First-principles data

Within WC, TiBiO3 (Pm-3m) (remark: doubtful: it includes the strain energy of another functional's geometry) is found to have a formation enthalpy of -2.07 eV per atom. PbWS2Se2 (C2/m) was studied in DFT (LDA) (remark: doubtful: it includes the strain energy of another functional's geometry), where its formation enthalpy equals -0.33 eV per atom. Zr3TaAl2C2 (P-3m1) was studied in PET-MAD-S 1.6 (machine-learned potential), where its formation enthalpy equals -0.71 eV per atom. VPt3Se4Te4 (P3m1) (spins ferromagnetic) was studied in r2SCAN+D3(BJ), where its formation enthalpy equals -0.41 eV per atom. GdCu2P2 (I4/mmm) was studied in SevenNet-l3i5 (machine-learned potential), where its formation enthalpy equals -0.69 eV per atom. Ca2Ir4CdSi3 (P-4m2) was studied in vdW-DF3-opt2 (remark: doubtful: it includes the strain energy of another functional's geometry), where its formation enthalpy equals -0.68 eV per atom. Within hybrid DFT (HSE06), SrNiO2 (Cmcm) (remark: doubtful: it includes the strain energy of another functional's geometry) is found to have a formation enthalpy of -1.90 eV per atom. Ni4AuAgIn6 (P2/m) was studied in DFT (r2SCAN), where its formation enthalpy equals -0.15 eV per atom. ZrTe5 (Cmcm) was studied in DFT (r2SCAN) (remark: doubtful: it includes the strain energy of another functional's geometry), where its formation enthalpy equals -0.58 eV per atom. TiPd3 (Pmmn) was studied in DFT (r2SCAN), where its formation enthalpy equals -0.63 eV per atom. Measurements on TiPd3 (P63/mmc) find a formation enthalpy of -260 kJ/mol (powder, direct synthesis calorimetry). Within optB86b-vdW, NiAg4 (Immm) (remark: doubtful: it includes the strain energy of another functional's geometry) is found to have a formation enthalpy of 0.13 eV per atom. LiBi (P63/mmc) was studied in SevenNet-l3i5 (machine-learned potential), where its formation enthalpy equals -0.18 eV per atom. Within DFT (LDA), Hf2ZrSe6 (R-3) (remark: doubtful: it includes the strain energy of another functional's geometry) is found to have a formation enthalpy of -1.33 eV per atom. TlGaF6 (R-3) was studied in DFT (r2SCAN), where its formation enthalpy equals -2.44 eV per atom. Within WC, CoPSe (P213) is found to have a formation enthalpy of -0.55 eV per atom. In7P6Sb (Cm) was studied in DFT-PBEsol, where its formation enthalpy equals -0.17 eV per atom. Hf4TiN4 (I4/m) was studied in DFT (r2SCAN), where its formation enthalpy equals -1.80 eV per atom. Within rev-vdW-DF2, VMo2TaSe8 (P3m1) is found to have a formation enthalpy of -0.71 eV per atom. PbZn2Se2Te (Immm) was studied in DFT (LDA) (remark: doubtful: it includes the strain energy of another functional's geometry), where its formation enthalpy equals -0.27 eV per atom. Within hybrid DFT (HSE06), HgCd3S3Te (P3m1) (remark: doubtful: it includes the strain energy of another functional's geometry) is found to have a formation enthalpy of -0.53 eV per atom. NiGe2 (C2/m) was studied in SevenNet-0 (machine-learned potential), where its formation enthalpy equals -0.16 eV per atom. Within MACE-MPA-0 (machine-learned potential), Li2HgSiSSe3 (Cm) is found to have a formation enthalpy of -0.75 eV per atom. Within hybrid DFT (HSE06), Li2GeBr4 (I4/mmm) (remark: doubtful: it includes the strain energy of another functional's geometry) is found to have a formation enthalpy of -1.03 eV per atom. BaPt2B2 (I4/mmm) was studied in DFT-PBEsol, where its formation enthalpy equals -0.33 eV per atom. Fe7Co (Pmmm) was studied in OFR2 (remark: doubtful: it includes the strain energy of another functional's geometry), where its formation enthalpy equals -0.01 eV per atom. Within DFT (r2SCAN), Zn2Ge2AsP2Sb (P1) is found to have a formation enthalpy of -0.18 eV per atom. Within r2SCAN+rVV10, HfVPtS6 (Cm) is found to have a formation enthalpy of -1.11 eV per atom. Cs2TlBiCl6 (Fm-3m) was studied in DFT (LDA), where its formation enthalpy equals -1.58 eV per atom. As2SeSBr2 (Pm) was studied in r2SCAN+rVV10, where its formation enthalpy equals -0.40 eV per atom. Within DFT (LDA), Cs5AuO2Se (P4/mmm) is found to have a formation enthalpy of -1.17 eV per atom. Within DFT-PBEsol, La2SbO2 (I4/mmm) is found to have a formation enthalpy of -2.78 eV per atom. Ag2CuSbTe4 (I-42m) was studied in WC (remark: doubtful: it includes the strain energy of another functional's geometry), where its formation enthalpy equals 0.03 eV per atom.